First-principles data

compound & space group & case & theory & remark & result & experiment \\
\hline
Ba$_3$GeO$_5$ & P$\bar{4}$3m, no. 215 & - & SevenNet-l3i5 (machine-learned potential) & - & Hill shear modulus 23.77 GPa; polycrystalline Young's modulus (Hill) 64.15 GPa; C$_{11}$ 92.29 GPa; C$_{12}$ 60.28 GPa; C$_{44}$ 30.99 GPa; isotropic Poisson ratio (VRH) 0.349 & - \\
Rb$_2$CaThO$_4$ & P2/m, no. 10 & - & DFT (r2SCAN) & without LO-TO splitting & ω$_{max}$(Γ) 527 cm⁻¹ & - \\
Ca$_2$MgNBi & P4/mmm, no. 123 & - & PET-OMat-S (machine-learned potential) & - & Hill shear modulus 43.56 GPa; polycrystalline Young's modulus (Hill) 104.5 GPa; C$_{11}$ 110.1 GPa; C$_{12}$ 19.11 GPa; C$_{13}$ 40.95 GPa; C$_{33}$ 100.5 GPa & - \\
B3GaAlSb5 & R3m & - & PET-OMAD-S (machine-learned potential) & - & C$_{44}$ 32.17 GPa; isotropic Poisson ratio (VRH) 0.277; Vickers hardness (empirical model) 5.684 GPa; longitudinal acoustic velocity (polycrystalline average) 4.656 km/s; aggregate shear-wave velocity V$_S$ 2.587 km/s; elastic Debye temperature θ$_D$ 307.1 K & - \\
Mg$_2$ScPd$_2$ & C2/m, no. 12 & +1.6% uniaxial strain along [001] & HISS+SOC & doubtful: it relaxed to a cell whose proportions differ from the given one's by over 8% & DOS near E$_F$ (about ±0.2 eV) 0.317 states/eV per atom; strain energy per atom 1.239 meV/atom; uniaxial stress (+ tensile, − compressive) 1.328 GPa & - \\
TiW$_2$RuN$_2$ & Imm2, no. 44 & - & hybrid DFT (HSE06) & - & atomic volume 12 Å³ per atom & - \\
Zn2CdSe3 & Cmc21 & - & WC & - & mixing enthalpy with respect to P63mc CdSe and P63mc ZnSe 0.688 meV/atom & - \\
ZrV4W & F-43m & - & PBEsol+SOC & - & DOS near E$_F$ (about ±0.2 eV) 1.446 states/eV per atom & - \\
Nb$_4$V$_2$CuAu$_3$ & Amm2, no. 38 & - & DFT-PBEsol & doubtful: it relaxed to a cell whose proportions differ from the given one's by over 8% & incompressibility 195 GPa & - \\
AlP & P42/mnm & +3% biaxial strain in the (100) plane & r²SCAN+D3(BJ)-ATM & - & theoretical minimum vertical band gap 1.674 eV & unstrained AlP (F-43m): smallest direct gap 3.6 eV (298 K, at zone centre) \\
Ca$_2$TlIO$_6$ & R3, no. 146 & - & DFT (r2SCAN) & doubtful & electron band mass 1.02 m₀ & - \\
AgLi$_2$PS$_4$ & I$\bar{4}$2m, no. 121 & +6.75% shear strain between [100] and [001] & hybrid DFT (HSE06) & - & theoretical minimum vertical band gap 3.762 eV; strain energy per atom 5.607 meV/atom; shear stress component 1.334 GPa & - \\
GdRu2 & Fd-3m & on the lattice of GdFe2 & MACE-MPA-0 (machine-learned potential) & - & wavenumber of the lowest-lying optical phonon at the Brillouin zone centre (negative if imaginary) 102.3 cm⁻¹ & - \\
CsCu$_3$Se$_2$ & P$\bar{3}$m1, no. 164 & - & RS-DDH & - & theoretical band gap 2.9 eV & - \\
HfPd$_6$Zn & P4/mmm, no. 123 & - & hybrid DFT (HSE06) & - & theoretical band gap 0.0 eV & - \\
NaLi$_2$Se$_2$S$_7$ & Imm2, no. 44 & - & MS1 & doubtful: it includes the strain energy of another functional's geometry & formation energy -0.4 eV per atom & - \\
K$_4$Cu$_4$SeS$_3$ & Imm2, no. 44 & +2.4% biaxial strain in the (010) plane & hybrid DFT (HSE06) & without LO-TO splitting & ω$_{max}$(Γ) 267 cm⁻¹ & - \\
Rb2KInBr4 & P2/m & - & DFT-PBEsol & - & incompressibility 16 GPa & - \\
SrMg2H6 & P4/mmm & at 12 GPa & MS2 & - & atomic volume 10 Å³ per atom & - \\
CaPdBi$_2$O$_6$ & R3, no. 146 & on the lattice of SrPdBi2O6 & DSH & - & theoretical band gap 3.0 eV & - \\
BaAg2InSn & I-4m2 & - & optB86b-vdW & - & DOS near E$_F$ (about ±0.2 eV) 0.545 states/eV per atom & - \\
rock-salt ZnO & Fm-3m & +1.5% biaxial strain in the (110) plane & DFT (r2SCAN) & - & atomic volume 10 Å³ per atom & unstrained ZnO (P63mc): volume 11.80 Å³/atom (diffraction) \\
NaNbO$_2$ & R3m, no. 160 & - & DFT (r2SCAN) & - & total (electronic + ionic) dielectric constant 11 & - \\
Li$_2$SnI$_6$ & R$\bar{3}$, no. 148 & - & PET-OMAD-S+D3(BJ) (machine-learned potential) & - & C$_{44}$ 8.04 GPa; isotropic Poisson ratio (VRH) 0.281 & - \\
Na2AcYS4 & P2/m & - & DFT-PBEsol & - & formation energy -1.8 eV per atom & - \\
AuBi$_3$O$_6$ & P2/m, no. 10 & - & DFT-PBEsol & doubtful: two programs disagree under PBEsol & electron band mass 1.11 m₀ & - \\
Sr2CdBr6 & P-31m & at 1.5 GPa & HSE06+D3 & - & theoretical minimum vertical band gap 4.273 eV & - \\
TiMoNiAl & F$\bar{4}$3m, no. 216 & - & hybrid DFT (HSE06) & without LO-TO splitting & ω$_{max}$(Γ) 322 cm⁻¹ & - \\
Pb2SiC & P3m1 & - & DFT-PBEsol & - & atomic volume 21 Å³ per atom & - \\
InGaN$_2$ & P$\bar{4}$m2, no. 115 & -2% biaxial strain in the (100) plane & SCAN0 & - & theoretical minimum vertical band gap 2.274 eV & In0.5Ga0.5N (alloy, wurtzite, P63mc): band gap 1.75 eV (film, 295 K, optical absorption) \\
Sc2In3AlN6 & Cmmm & - & PET-OMAD-S (machine-learned potential) & - & incompressibility 186 GPa & - \\
InCuSb & F$\bar{4}$3m, no. 216 & - & DFT (r2SCAN) & - & theoretical band gap 0.0 eV & - \\